First-principles data

Experiment gives InAs (F-43m) a volume of 27.79 Å³/atom (diffraction). LAK gives wurtzite InAs an average volume per atom of 30.0 Å^3/atom.
DFT-PBEsol predicts that LiMg₂Mn₃O₈ in R3m, rhombohedral has an average volume per atom of 9.8 Å^3/atom.